Simulation summary

Task: estimate the DFT (PBEsol) result for body-centered cubic niobium.
Answer: electronic density of states near the Fermi level (within about 0.4 eV) 1.341 states/eV per atom and Γ-point frequency of the computational cell's topmost phonon branch 222.5 1/cm

Task: estimate the r2SCAN meta-GGA result for PbCd3 [Pm-3m, no. 221] (remark: doubtful).
Answer: electronic density of states near the Fermi level (within about 0.4 eV) 0.398 states/eV per atom

Q: What does DFT (PBEsol) give for CsCl-type AuY?
A: The electronic density of states near the Fermi level (within about 0.4 eV) is 0.671 states/eV per atom, the shear modulus (VRH average) is 35.74 GPa, the Hill-averaged Young's modulus is 95.43 GPa, the Γ-point frequency of the computational cell's topmost phonon branch is 145.1 1/cm, the Poisson's ratio from the Hill-averaged bulk and shear moduli is 0.335 and the isotropic aggregate V_P is 3.681 km/s.

Q: What does r2SCAN meta-GGA give for W [Im-3m]?
A: The electronic density of states near the Fermi level (within about 0.4 eV) is 0.418 states/eV per atom, the ħω_p (directional average) is 7.495 eV and the orientationally averaged ρλ figure of merit is 8.933 10⁻¹⁶ Ω m².
As measured, W (Im-3m) has a plasma energy of 6.41 eV (Drude fit by eye to infrared optical constants). As measured, W (Im-3m) has a product of resistivity and mean free path of 10.1 10⁻¹⁶ Ω m² (film, by Fuchs' model, Fuchs-Sondheimer fit of resistivity against thickness).

Task: estimate the WC result for TaMo [P4/mmm] (3 + 3 superlattice).
Answer: electronic density of states near the Fermi level (within about 0.4 eV) 0.656 states/eV per atom

Task: estimate the optB88-vdW result for Os2RuTi3 [P-3m1, no. 164].
Answer: electronic density of states near the Fermi level (within about 0.4 eV) 0.265 states/eV per atom and mixing energy relative to TiOs and TiRu in the Pm-3m structure 0.020 meV atom⁻¹

Task: estimate the DFT-LDA result for titanium aluminide [P-3m1, no. 164] (superlattice, 4/4 stacking).
Answer: electronic density of states near the Fermi level (within about 0.4 eV) 0.871 states/eV per atom

Q: What does DFT (PBE) give for fluorite-type Ga2Au?
A: The electronic density of states near the Fermi level (within about 0.4 eV) is 0.301 states/eV per atom.